In the lab, SrF2 (Fm-3m) shows an ionisation energy of 10.96 eV (printed as work function, counted from valence band top). Within HSE06@PBE, the fluorite strontium difluoride(110) surface (6.0 Å film) is found to have an ionization energy of 8.03 eV.
Within GGA-PBE, the ordered Ge₀.₄Si₀.₆(001) surface (C2/m, no. 12) (10.6 Å film, hydrogen-capped) is found to have an ionization energy of 4.74 eV.
the Cu₃Sn(100) surface (Pmmn, no. 59) (4.3 Å film) was studied in GGA-PBE, where its mean distance to the nearest neighbour equals 2.634 Å, its distance between the film's outermost nuclei equals 2.693 Å and its shortest distance between two atoms equals 2.568 Å.
Within GGA-PBEsol, TiTaSi₄ (Amm2, no. 38) is found to have a volume of 14.2 Å³ per atom.
In the lab, Ga2S3 (Cc) shows a volume of 21.34 Å³/atom (294 K, diffraction). monoclinic gallium sesquisulfide (Cc, no. 9) was studied in PET-OMAD-S (machine-learned potential), where its volume equals 21.3 Å³ per atom.
Within GGA-PBE, TaMoIr₂Si₂ (Pmc2₁, no. 26) is found to have a magnetic moment of 0.10 μB per atom.
Substitutional Sn on the Nb site (SnNb) (site 2 of 2) in TaNbN (Cm, no. 8) (11.1% Sn) was studied in GGA-PBEsol, where its density of states within about 0.4 eV of the Fermi level equals 0.388 states/eV per atom.
Substitutional Mn on the Cu site (MnCu) in Al₂Cu (P-3m1, no. 164) (1 in 9) was studied in r²SCAN, where its lattice constant a equals 2.817 Å, its lattice constant c equals 6.252 Å, its mean distance from the doped site to its 12 nearest neighbours equals 2.708 Å and its change in volume per atom equals 0.361 %.
Within HSE, the Pb₃SSe₂(001) surface (Immm, no. 71) (12.8 Å film) is found to have an electron affinity of 3.55 eV.
A neutral Sr-site vacancy (VSr) in ordered SrZr₀.₅Ti₀.₅O₃ (I4/m, no. 87) (40-atom cell) was studied in r2SCAN+D3(BJ), where its largest spin moment on one atom equals 0.110 μB.
Fe substituting for Mo in 3R-MoTe2 (R3m) (25% Fe) was studied in LDA, where its net spin moment of the cell equals 2 μB and its largest spin moment on one atom equals 1.850 μB.
Substitutional Cl on the N site (ClN) in TiN (titanium mononitride) (1 in 16) was studied in AM05 (remark: doubtful: the k-mesh, or the interpolation on it, may be too coarse), where its density of states within about 0.4 eV of the Fermi level equals 0.399 states/eV per atom.
In2Al3As5 (C2) was studied in PET-MAD-S 1.6 (machine-learned potential), where its formation energy equals -0.52 eV per atom.
Al4SbAs3 (P-43m) was studied in LDA, where its electron effective mass equals 0.17 electron masses.
Within GGA-PBEsol, ordered Sn₀.₅Ge₀.₅O₂ (Cmmm, no. 65) is found to have a lattice constant a of 6.451 Å, a lattice constant b of 6.560 Å, a lattice constant c of 3.056 Å, a density of 6.557 g/cm³, a mean distance to the nearest neighbour of 1.929 Å and a mean distance from Ge to its 6 nearest neighbours of 1.924 Å.
In the lab, Ba0.5Sr0.5TiO3 (alloy, Pm-3m) shows an optical gap of 3.96 eV (film). Within HSE03, substitutional K on the Ba site (KBa) in ordered Ba₀.₅Sr₀.₅TiO₃ (Cm, no. 8) (1 in 4) is found to have a calculated widest gap near the Fermi level of 3.125 eV, a calculated gap between filled and empty levels of 0.000 eV and a largest spin moment on one atom of 0.057 μB.